Computed values

crystal  space group  case  functional  result  experimental value
CaCoP2O7  P-1, #2  -  r²SCAN+U  theoretical density 3.64 g/cm^3  -
YTiSbO6  P312, #149  -  hybrid DFT (HSE06)  calculated min. direct gap 4.89 eV; calculated Eg (with SOC) 4.72 eV; theoretical density 5.26 g/cm^3; energy relative to the most stable decomposition products 15 meV/atom  -
LaPaTe4  R-3m, #166  -  r²SCANh, of the electrons alone, at long wavelengths  double refraction 0.139; refractive index (RI) 3.417  -
Y4InTe3  Cmmm, #65  -  r²SCAN+rVV10  energy width of the hyperbolic regime 0.00 eV; C* value in CIELAB colour space 6; CIE L* 65; a* 1; b* color value (+ yellow, − blue) 6; minimum plasma frequency over polarization directions 3.27 eV  -
zinc-blende InSb  F-43m  -  DFT (r2SCAN)  shear modulus G 23 GPa; elastic modulus 58 GPa  shear modulus = 24.2 GPa (zincblende, isotropic polycrystal average), Young's modulus = 61.9 GPa (zincblende, isotropic polycrystal average)
KAuSe2  P4/mbm, #127  -  phonons at Γ and the response to a field (r²SCAN+rVV10)  ε_static as supplied to AMSET 9.9; polar phonon effective energy ħω_eff 18 meV  -
PtSeS  P3m1, #156  -  r²SCAN+rVV10  bulk modulus B0 49 GPa  -
In4BiP3  Amm2, #38  temperature: 300, mass of: Bi, mass: 74.9  Boltzmann equation in r²SCAN+rVV10, with Bi's mass set to 74.9  mean relative phonon linewidth at 300 K (BTE, r2SCAN, one element's mass changed) 0.72 %; relative coherence contribution to the lattice thermal conductivity at 300 K (BTE, r2SCAN, one element's mass changed) 0.49 %; r2SCAN BTE 4ph share of heat-carrying phonon scattering at T = 300 K with mass substitution on one element 29.3 %; phonon mean free path at 50% cumulative lattice thermal conductivity at 300 K (BTE, r2SCAN, one element's mass changed) 59.4 nm  -
ZrNbAl6  P4/mmm, #123  -  DFT (r2SCAN)  theoretical density 4.33 g/cm^3; energy relative to the most stable decomposition products 22 meV/atom; atomization energy per atom 4.69 eV atom⁻¹; DOS at the Fermi level 0.22 per eV per atom  -
Sr2ZnS3  Pnma  -  DFT (r2SCAN)  κL along a at 300 K (BTE, r2SCAN) 1.66 W m-1 K-1; κL along b at 300 K (r2SCAN, phonon BTE) 3.01 W m-1 K-1; c-axis lattice thermal conductivity at 300 K from the Boltzmann transport equation with r2SCAN 1.46 W m-1 K-1; phonon MFP at 50% of cumulative κL at 300 K from the Boltzmann transport equation with r2SCAN 19.7 nm; average LTC at 300 K excluding isotope scattering, from r2SCAN Boltzmann transport calculations 2.06 W m-1 K-1; four-phonon scattering rate of heat-carrying phonons normalized to their total rate at 300 K (Boltzmann equation, r2SCAN functional) 7.0 %  -
TlYTe2  R-3m  -  strained cells' stresses (r²SCAN+rVV10)  longitudinal elastic stiffness given to AMSET 65 GPa  -
2H-CdI2  P-3m1  -  r²SCAN+rVV10  calculated bandgap energy 2.75 eV  band gap = 3.48 eV (an indirect gap, at 77 K, by optical absorption, on a single crystal)
ilmenite sodium bismuthate(V)  R-3, #148  temperature: 600, carriers: holes, doping: 19  DFT (r2SCAN)  AMSET p-type PF_best/PF_worst at 600 K and the optimal doping for the best axis 2.5; dimensionless figure of merit at 600 K, optimized over hole concentration, for an assumed phonon thermal conductivity 0.07; hole deformation potential 1.6 eV; high-frequency dielectric constant used as input to AMSET 4.0; ε_static as supplied to AMSET 9.6; polar phonon effective energy ħω_eff 52 meV  -
NaNbO2  P6_3/mmc, #194  -  r²SCANh  magnetization M 0.00 μB/atom  -
Mg3Ag6In  P2_1/m, #11  -  G0W0 from r²SCAN  τe at 2 eV (G₀W₀) 15.6 fs; inelastic mean free path of electrons at 2 eV from one-shot GW 11.5 nm; inelastic mean free path of electrons at 5 eV from one-shot GW 2.96 nm; inelastic lifetime τ of 2 eV holes in the G0W0 approximation 10.9 fs; hole λ_inel (2 eV, G₀W₀) 10.4 nm  -
(0001)-oriented Sc4SnN3 surface  P6_3/mmc, #194  -  DFT (r2SCAN)  specific surface energy 1.99 J/m^2  -